Crystal; Symmetry; System; Theory; Result; expt.
K2NiF4-type dicalcium germanate; I4/mmm; -; HSE06 hybrid DFT; theoretical bandgap energy 5.09 eV; -
YPaO₄; I4₁/amd; -; r2SCAN meta-GGA; magnetization M 0.00 Bohr magnetons per atom; -
strontium gallium sulfide; Cccm; -; r2SCAN meta-GGA; volume 23.9 A^3/atom; -
YNi₅Ga₇(001); Imm2; without spin polarization; r2SCAN meta-GGA; surface energy per unit area 1.35 J/m2; -
layered perovskite Sr₂MoO₄; -; -; r2SCAN meta-GGA; "modulus of elasticity in shear 76 GPa; elastic modulus 193 GPa"; -
Rb₂CrF₆; I4/mmm; -; r2SCAN meta-GGA; bulk modulus B_0 21 GPa; -
BaIn2; Imma; (011) surface; r2SCAN meta-GGA; surface energy per unit area 0.48 J/m2; -
HfTiN₂; R3̄m; -; r2SCAN+DMFT at 600 K, paramagnetic; "m*/m_band (DMFT) 1.18; coefficient of the T-linear electronic heat capacity per formula unit in DMFT 4.1 mJ/(mol K²); DMFT instantaneous local magnetic moment 1.436 μ_B; long-time local moment from DMFT 0.11 μ_B; gap in the paramagnetic DMFT spectral function 0.0 eV"; -
BaCuSn₂(150); Cmcm; -; r2SCAN meta-GGA; surface energy per unit area 0.62 J/m2; -
Li₄Ni₃O₃F₄; I4/mmm; -; r2SCAN+U; theoretical bandgap energy 3.50 eV; -
L10 platinum manganese; -; -; r2SCAN meta-GGA; "largest site-resolved magnetic moment 4.04 μ_B; volume magnetization μ_0M 0.00 T; magnitude of the spin polarisation P at the Fermi energy 0.00 %; energy of the lowest non-ferromagnetic order relative to the ferromagnetic state -185 meV per magnetic atom"; ordered moment = 4.3 μB (for Mn, neutron diffraction)
alpha-diarsenic tritelluride; C2/m; -; r2SCAN+D4; bulk modulus B_0 24 GPa; bulk modulus = 24 GPa (powder, high-pressure X-ray diffraction)
Sc₅Hf₃N₈; R3̄m; -; r2SCAN meta-GGA; volume 11.4 A^3/atom; -
NbFeSi; Pnma; without spin polarization; r2SCAN meta-GGA; "crystallographic density D_x 7.35 g/cm^3; crystal binding energy relative to isolated atoms 5.74 eV per atom; density of states at the Fermi energy 0.759 per eV per atom"; -
SbI; C2/m; -; HSE06 hybrid DFT; "theoretical E_g^dir 1.48 eV; theoretical SOC-corrected band gap 1.26 eV"; -
Li₈Fe₄O₁₁; P1; -; PBE0; magnetization M 0.00 Bohr magnetons per atom; -
TiCoPt2; P4/mmm; -; r2SCAN+DMFT at 600 K with a fixed double counting, paramagnetic; "gap in the paramagnetic DMFT spectral function 0.0 eV; largest DMFT instantaneous on-site magnetic moment (z component) 1.55 μ_B; largest long-lived local moment along one axis in paramagnetic DMFT 0.47 μ_B"; -
ThIrBi; F4̄3m; -; r2SCAN meta-GGA; bulk modulus B_0 119 GPa; -
In₃VO₆; R3; double counting: following, bands: r2scan, kelvin: 600; r2SCAN+DMFT at 600 K; percentage of magnetic-ion-derived states at the poorer edge of the DMFT gap E_g, reported as 0 if E_g is zero or set by a wide band 77 %; -
Sr2OTe; P4/nmm; -; diffusion Monte Carlo on cohesion (with LDA's fixed nodes); diffusion Monte Carlo cohesive energy 4.64 eV per atom; -
Sc₃Ni₃Ga(113); Cmcm; without spin polarization; r2SCAN meta-GGA; surface energy per unit area 1.63 J/m2; -
FeSbS; P21/c; -; r2SCAN+rVV10; heat of formation -0.29 eV per atom; -
Ca₅P₈; C2/m; -; r2SCAN meta-GGA; "modulus of elasticity in shear 42 GPa; elastic modulus 100 GPa"; -
ScTaN2; P63/mmc; plane: (0 0 1), along: 2 1 0; r2SCAN meta-GGA; "shear strength of the perfect crystal 26.6 GPa; shear strain γ at the maximum of the stress–strain curve 18 %"; -